Computed values

| compound | space group | theory | remark | result | experimental value |
|---|---|---|---|---|---|
| Cs3SrMn2F9 | P-3m1 | r2SCAN+U | - | average volume per atom 17.8 Å^3/atom | - |
| YAgBi₂S₅ | Cmc2₁, orthorhombic | r2SCAN+rVV10 | - | CBM effective mass 0.33 m0 | - |
| FeNi₁₂Si₃ | P4/mmm, tetragonal | DFT (r2SCAN) | - | average Bader volume of Fe 9.9 Å3; average Bader volume of Ni 10.5 Å3; average Bader volume of Si 10.8 Å3 | - |
| Rb₂ZnMnF₆ | Fm3̄m, cubic | r2SCAN+U | - | average volume per atom 14.5 Å^3/atom | - |
| C₅H₅ClCuN₃O₂ | P2₁/c, monoclinic | r2SCAN+rVV10 | - | average volume per atom 10.6 Å^3/atom | volume = 11.16 Å³/atom (100 K, diffraction) |
| CuGaTeSe | I2₁2₁2₁, orthorhombic | r2SCAN+rVV10 | - | bulk modulus divided by modulus of rigidity 2.18; longitudinal sound velocity 4.21 km/s; shear wave velocity 2.25 km/s; average speed of sound 2.51 km/s; Debye characteristic temperature 258 K; glass limit of κ_lat 0.58 W/(m K) | - |
| CuNiMn₄Se₈ | F4̄3m, cubic | DFT (r2SCAN) | metallic, and in good metals electrons carry most of the heat | bulk modulus divided by modulus of rigidity 2.85; longitudinal sound velocity 4.22 km/s; shear wave velocity 2.06 km/s; average speed of sound 2.32 km/s; Debye characteristic temperature 253 K; glass limit of κ_lat 0.63 W/(m K) | - |
| SnNb₂Te₄ | P2₁/c, monoclinic | r2SCAN+rVV10 | - | mean Bader charge on tin atoms 0.09 e; mean Bader charge on niobium atoms 1.07 e; mean Bader charge on tellurium atoms -0.56 e | - |
| ZrCu₄In | F4̄3m, cubic | DFT (r2SCAN) | - | reflectivity (450 nm) 57 %; reflectivity (550 nm) 70 %; reflectivity (633 nm) 71 %; reflectivity (650 nm) 71 % | - |
| C₁₃H₁₉ClO₃ | P1̄, triclinic | r2SCAN+rVV10 | - | mh* (11° from c) 19 m0 | - |
| SrLaPd₂P₂ | P3̄m1, trigonal | DFT (r2SCAN) | - | plasma frequency ωp 3.69 eV; square root of the mean-square Fermi velocity 7.08 ×10⁵ m/s; ρ0 × λ 26.2 ×10⁻¹⁶ Ω m²; minimum plasma frequency 0.57 eV; maximum Drude plasma frequency 4.50 eV; product of bulk resistivity and mean free path (ρ0λ) along the optimal axis 17.6 ×10⁻¹⁶ Ω m² | - |
| SrCu9Ge4 | I4/mcm | DFT (r2SCAN) | - | mean Bader charge on strontium atoms 1.41 e; mean Bader charge on copper atoms -0.05 e; mean Bader charge on germanium atoms -0.23 e | - |